With r2SCANh, we obtain for AgBiW2O8 (C2/m, No. 12) a calculated least direct gap of 3.80 eV, a calculated band gap with spin-orbit coupling of 3.24 eV, a density of 8.43 g/cm³ and an energy above competing phases of -8 meV/atom. With r2SCAN, we obtain for AgZnGaS3 (Cm, No. 8) a shear modulus of 26 GPa and a Young's modulus of 70 GPa. Calculations on zincblende MgS with DD-r2SCANH yield a calculated band gap of 5.72 eV. With r2SCAN, we obtain for SmPtGa(100) surface (Pnma, No. 62) a work function of 2.61 eV. Calculations on Zr2RhCu (P2_1/m, No. 11) with r2SCAN yield a shear modulus of 40 GPa and a Young's modulus of 109 GPa. With r2SCAN+U, we obtain for MgFeCrO4 (Imma, No. 74) a formation energy of -2.35 eV per atom. Calculations on orthorhombic SnWO4 with r2SCAN yield a formation energy of -2.02 eV per atom. Measurements on SnWO4 (phase not stated) find a formation enthalpy of -1163 kJ/mol (298 K). Calculations on ScMn2SiC (Cmcm) with r2SCAN+DMFT at 600 K with a fixed double counting yield a resistivity's change with a tenth of the assumed scattering rate of 29 % and a paramagnet's electronic thermal conductivity at 600 K by DMFT of 9.9 W/(m K). With Boltzmann equation in PET-MAD, on a structure that the potential relaxed and DFT didn't, we obtain for LiAl(CO3)2 (R-3, No. 148) (temperature: 300, grain: 20) a mean lattice thermal conductivity at 300 K by the Boltzmann equation in a learned potential of 8.59 W/(m K), a lattice thermal conductivity in its best direction at 300 K by the Boltzmann equation in a learned potential of 10.71 W/(m K), a lattice thermal conductivity in its worst direction at 300 K by the Boltzmann equation in a learned potential of 4.34 W/(m K), a ratio of the best direction's lattice thermal conductivity to the worst's at 300 K by the Boltzmann equation in a learned potential of 2.47, a mean lattice thermal conductivity with one isotope of each element at 300 K by the Boltzmann equation in a learned potential of 8.63 W/(m K) and a mean width of the phonons, as a share of their frequency, at 300 K by the Boltzmann equation in a learned potential of 4.50 %. Calculations on Rb2SeCl6 (Fm-3m, No. 225) with r2SCAN yield a calculated band gap of 2.67 eV. With HSE06, we obtain for ZnAl2Se2S2 (C2, No. 5) a net magnetic moment of 0.00 μB per atom. Calculations on Sr2VO4 (I4/mmm, No. 139) with r2SCAN yield a density of 5.26 g/cm³, an energy above competing phases of -8 meV/atom, a cohesive energy of 5.85 eV/atom and a states at Fermi level of 0.36 per eV per atom. With HSE06, we obtain for DyTiSbO6 (P312, No. 149) a volume of 12.4 Å³ per atom. Calculations on Ag2HgSiTe4 (I-42m) with HSEsol yield a formation energy of -0.18 eV per atom. With a thermal average over PBEsol's bands (fitted to HSE06's), we obtain for zinc-blende ZnSe (F-43m, No. 216) an electrons' conductivity mass on HSE06's bands of 0.143 mₑ. Calculations on ZrCoSi (Pnma, No. 62) with r2SCAN+DMFT at 600 K with a fixed double counting, paramagnetic, with an assumed rate for phonons (remark: with mostly assumed scattering) yield a resistivity at 600 K by DMFT of 110.6 μΩ cm and a paramagnet's Seebeck coefficient at 600 K by DMFT of 7 μV/K. With r2SCAN, we obtain for Nb2B3 (Cmcm) a volume of 10.1 Å³ per atom. With r2SCAN, we obtain for ZrNi4P2 (P4_2/mnm, No. 136) a phonon-limited resistivity at 300 K along the best direction in r2SCAN, with any correction for spin-orbit coupling of 36.87 μΩ cm. With r2SCAN, we obtain for SrAu2Ga2 (P4/nmm) a formation energy of -0.64 eV per atom. With r2SCAN, we obtain for tetragonal ZnF2 a net magnetic moment of 0.00 μB per atom. Calculations on monoclinic Cu2SiS3 (Cc, No. 9) with AMSET without the carriers' screening of phonons (r2SCAN's bands fitted to HSE06's, with spin-orbit coupling) yield a mobility of electrons at 600 K by AMSET of 37 cm²/(V s), a peak power factor with electrons at 600 K by AMSET of 10.9 μW/(cm K²), a Seebeck coefficient with 10¹⁹ electrons per cm³ at 600 K by AMSET of -359 μV/K, a peak figure of merit with electrons at 600 K for an assumed lattice of 0.43, a mobility of electrons at 600 K by AMSET along the second-best axis of 33 cm²/(V s) and a rate at which polar phonons scatter electrons in the pure crystal at 600 K of 50.2 per ps. With r2SCAN+rVV10, we obtain for Na3PO4 (Pmn21) a volume of 13.4 Å³ per atom. Calculations on Rh2Se3 (Pbcn, No. 60) with r2SCAN+rVV10 yield a shear modulus of 69 GPa and a Young's modulus of 177 GPa. With r2SCAN, we obtain for K2NiF4-type Sr2CoO4 a formation energy of -2.29 eV per atom. With r2SCANh, we obtain for Er3Al5O12 (Ia-3d, No. 230) an electronic permittivity of 3.29, a lowest optical vibration at Γ of 93 cm⁻¹ and a highest vibration at Γ, with the longitudinal shift of 890 cm⁻¹. Calculations on Li2CaUF8 (I-4, No. 82) with r2SCAN+U yield a bulk modulus of 74 GPa. Calculations on Rb2BaCr2O8 (R-3m, No. 166) with r2SCAN+U yield a bulk modulus of 40 GPa. With r2SCAN, we obtain for Cd4OS3 (Pmn2_1, No. 31) a net magnetic moment of 0.00 μB per atom. With r2SCAN+rVV10, we obtain for GdZnSi3 (I4mm, No. 107) (remark: the magnetic order is undecided) a largest atomic moment of 7.05 μB, a magnetisation of 0.00 T, a size of the spin polarisation at Fermi level of 0.00 % and a lead of parallel spins over the best other order of -1 meV per magnetic atom. With Boltzmann equation in r2SCAN+rVV10, we obtain for hexagonal ZnIn2S4 (P-3m1, No. 164) a share of the lattice thermal conductivity that is tunnelling between modes at 300 K by the Boltzmann equation in r2SCAN of 2.95 %, a ratio of the best direction's lattice thermal conductivity to the worst's at 300 K by the Boltzmann equation in r2SCAN of 7.00, a lattice thermal conductivity in r2SCAN with dispersion forces at 300 K in the worst direction of 0.81 W/(m K), a mean width of the phonons, as a share of their frequency, in r2SCAN with dispersion forces at 300 K of 6.4 % and a mean lattice thermal conductivity at 300 K by the Boltzmann equation in r2SCAN of 4.03 W/(m K). Calculations on O3-NaCoO2 with HSE06 yield a lattice thermal conductivity along a at 300 K by the Boltzmann equation in HSE06 of 51.79 W/(m K), a lattice thermal conductivity along b at 300 K by the Boltzmann equation in HSE06 of 51.79 W/(m K), a lattice thermal conductivity along c at 300 K by the Boltzmann equation in HSE06 of 14.87 W/(m K), a free path beyond which half of the heat is carried at 300 K by the Boltzmann equation in HSE06 of 43.3 nm, a mean lattice thermal conductivity with one isotope of each element at 300 K by the Boltzmann equation in HSE06 of 39.51 W/(m K) and a share of the heat-carrying phonons' scattering that is by four-phonon collisions at 300 K by the Boltzmann equation in HSE06 of 11.4 %. Experiment gives NaCoO2 (R-3m) a thermal conductivity of 37 W/(m K) (in the basal plane, 300 K). With r2SCAN, we obtain for CdFeO4 (P2/c, No. 13) a volume of 11.3 Å³ per atom.